Calculated properties

monoclinic V2MoRuP4 [Pc, #7] / r²SCAN / ρ: 6.43 g/cc / cohesive energy per atom: 5.10 eV per atom / DOS at the Fermi level: 0.391 per eV per atom
rhombohedral TlPbF3 [R-3c, #167] / r²SCAN+rVV10 / ρ: 7.73 g/cc / cohesive energy per atom: 3.85 eV per atom
monoclinic Co2(SO4)(OH)4·H2O [C2/c, #15] / r²SCAN+rVV10 / theoretical direct band gap: 2.16 eV
Ga4B9N9S4 [P3m1] / HSE06 / theoretical Eg: 2.56 eV
Rb2CrCl4 [P21/c] / r²SCAN+U+rVV10 / total magnetic moment per atom: 0.00 μ_B/atom
tetragonal KNaEuNbO5 [P4/nmm, #129] / the Hubbard-I limit (on PBEsol, with multiplets scaled to measurement) / energy to transfer an electron from the filled bands into the 4f shell: 3.0 eV / Ln valence from DFT+Hubbard-I: 3
rhombohedral CoTcO3 [R3c, #161] / r²SCAN / ρ: 6.49 g/cc / cohesive energy per atom: 5.35 eV per atom
tetragonal yttrium niobate / PBE / total magnetic moment per atom: 0.00 μ_B/atom
Cs2Au2Sn [I-42d] / HSE06 / theoretical direct band gap: 0.92 eV
RbAlSiO4 [P63] / r²SCAN / E_form: -3.02 eV per atom
triclinic In2HfWO8 [P1, #1] / r²SCANh / theoretical Eg: 4.00 eV
monoclinic RbMgTaO4 [P2_1/m, #11] / HSE06 / theoretical Eg: 4.93 eV
hexagonal ordered Cs0.5Rb0.5Te [P-62m, #189] / r²SCAN / cell volume per atom: 51.7 Å^3/atom
tetragonal KSnF5 [P4/mmm, #123] / r²SCAN+rVV10 / ρ: 3.38 g/cc / formation energy ΔEcp relative to the most competing phases: 20 meV/atom / cohesive energy per atom: 4.15 eV per atom
LiClO4 [P-43m] / PBE / ρ: 2.45 g/cc / formation energy ΔEcp relative to the most competing phases: 174 meV/atom / cohesive energy per atom: 3.04 eV per atom [expt.: LiClO4 (orthorhombic, Pnma): density 2.428 g/cm³]
tetragonal Rb2HgSnO4 [P4/mmm, #123] / r²SCANh / theoretical direct band gap: 1.69 eV / ρ: 6.59 g/cc / formation energy ΔEcp relative to the most competing phases: 110 meV/atom